Simulation summary

Crystal & Symmetry & Case & Method & Remark & Result & experimental value \\
\hline
CdLi3 & Fm-3m, cubic & fixed Li3Pt cell & r2SCAN+SOC & - & computed band gap 0.0 eV & - \\
Hf2N4Zr & R3m, rhombohedral & - & GGA-PBEsol & without LO-TO splitting & highest zone-center phonon 795 cm⁻¹ & - \\
O6Si2Ti & C222, orthorhombic & ordered C222 structure with 33% unlike-atom pairs & PBE+U & - & volume 16 Å³ per atom & - \\
Cu3O12Si4 & Im-3, cubic & - & r2SCAN+rVV10 & - & magnetic moment 0.1 μB per atom & - \\
ordered Sn0.5Ge0.5 & R-3m, rhombohedral & under uniaxial strain of +1.5% in the [11-20] direction & GGA-PBE & - & density of states within about 0.2 eV of the Fermi level 0.060 states/eV per atom; energy relative to the unstrained cell 1.377 meV/atom; uniaxial stress, positive in tension 1.044 GPa & - \\
O5S2Ti2Y2 & I4/mmm, tetragonal & - & GGA-PBEsol & - & lattice constant a 3.755 Å; lattice constant c 22.69 Å; density 4.334 g/cm³; mean distance to the nearest neighbour 2.143 Å; shortest distance from O to its first shell of neighbours 1.800 Å; longest distance from O to its first shell of neighbours 1.937 Å & a = 3.77, c = 22.806 Å (powder diffraction) \\
ordered ZnS0.6Se0.4 & I-4m2, tetragonal & - & GGA-PBEsol & - & elastic constant C13 59.71 GPa; elastic constant C33 98.50 GPa; elastic constant C44 44.03 GPa; Poisson's ratio (Hill average) 0.308; longitudinal speed of sound in a polycrystal 4.950 km/s; transverse speed of sound in a polycrystal 2.606 km/s & - \\
C4HfSi3 & P3m1, trigonal & - & GFN1-xTB (tight binding) & doubtful & electron effective mass 3.30 electron masses & - \\
InS & - & 2D sheet & revPBE+D3(BJ) & - & lowest optical phonon at the zone centre (negative if imaginary) 43.21 cm⁻¹ & - \\
elpasolite Cl6Cs2LiY & - & (110) biaxial strain, ε = +1% & GGA-PBE & - & energy relative to the unstrained cell 0.563 meV/atom; mean in-plane stress, positive in tension 0.356 GPa & - \\
AlAsGaSb & R3m, rhombohedral & - & PET-OMat-S (machine-learned potential) & - & elastic constant C44 28.62 GPa & - \\
GeNiPtSi & Pm, monoclinic & - & GGA-PBEsol & - & shortest distance from Ge to its first shell of neighbours 2.375 Å; longest distance from Ge to its first shell of neighbours 2.865 Å & - \\
GaInSSe & P3m1, trigonal & - & MACE-MPA-0+D3(BJ) (machine-learned potential) & - & formation energy -0.6 eV per atom & - \\
ordered Ga0.5Al0.5N & P3m1, trigonal & (10-10) plane strained biaxially by -2.4%, remaining dimensions unchanged & HSE06@PBE & - & computed smallest direct gap 4.230 eV & - \\
NbSi8V2W & Pmmm, orthorhombic & - & r²SCAN & - & density of states within about 0.4 eV of the Fermi level 0.318 states/eV per atom & - \\
zinc-blende Si0.5Ge0.5 & - & - & GFN1-xTB (tight binding) & - & bulk modulus 76 GPa & - \\
Au2GeP2 & Cmcm & - & GGA-PBE & - & lowest optical phonon at the zone centre (negative if imaginary) -37.81 cm⁻¹ & - \\
AlCu & P4/mmm, tetragonal & (110) plane strained biaxially by +2%, remaining dimensions unchanged & r²SCAN & without LO-TO splitting & highest zone-center phonon 247 cm⁻¹ & - \\
alpha-SnO & P4/nmm & started as P4/nmm & r2SCAN+D3(BJ)-ATM & - & elastic constant C44 29.91 GPa & - \\
Al2AsInN2 & P3m1, trigonal & - & revPBE+D3(BJ) & - & formation energy -0.7 eV per atom & - \\
ordered Ge2.5Si0.5N4 & I-4, tetragonal & (001) biaxial strain, ε = +1.5% & LAK & - & computed band gap 2.7 eV & - \\
La2Ag5Al & R-3m & - & GGA-PBE & - & formation energy -0.2 eV per atom & - \\
BaO6Ru2Sr & Imm2, orthorhombic & uniaxial ε_[010] = +3%, ε⊥ = 0 & GGA-PBEsol & - & magnetic moment 0.3 μB per atom & - \\
cubic O3RuSr & Pm-3m, cubic & - & MACE-MPA-0 (machine-learned potential) & without LO-TO splitting & highest zone-center phonon 568 cm⁻¹ & - \\
Pb2SnTiO6 & Pmm2 & -0.8% biaxial strain in the (001) plane & GGA-PBE & doubtful & hole mass (harmonic mean over directions) 0.697 m_e & - \\
ScInN2 & C2/m & - & GGA-PBE & doubtful & hole mass (harmonic mean over directions) 0.604 m_e & - \\
GaN4Sc2Y & I4/mmm, tetragonal & - & GGA-PBEsol & - & formation energy -1.4 eV per atom & - \\
Ga3N4Sb & P-43m, cubic & - & GGA-PBEsol & - & density 6.159 g/cm³; mean distance to the nearest neighbour 2.016 Å; lattice constant a 4.708 Å; mean distance from the Sb site to its 4 nearest neighbours 2.206 Å & - \\
Y3InC & Pm-3m & +2.4% biaxial strain in the (110) plane & r²SCAN & - & volume 25 Å³ per atom & - \\
SnPb7 & Pmm2 & - & revTPSS & - & density of states within about 0.2 eV of the Fermi level 0.285 states/eV per atom & - \\
OS5Y4 & Cm, monoclinic & - & MACE-MPA-0+D3(BJ) (machine-learned potential) & - & shear modulus (Hill average) 24.50 GPa; Young's modulus (Hill average) 66.31 GPa; Poisson's ratio (Hill average) 0.353; longitudinal speed of sound in a polycrystal 5.128 km/s; transverse speed of sound in a polycrystal 2.444 km/s; elastic Debye temperature 294.2 K & - \\
Ca2O6SnTi & I4/m, tetragonal & - & GGA-PBEsol & - & formation energy -2.8 eV per atom & - \\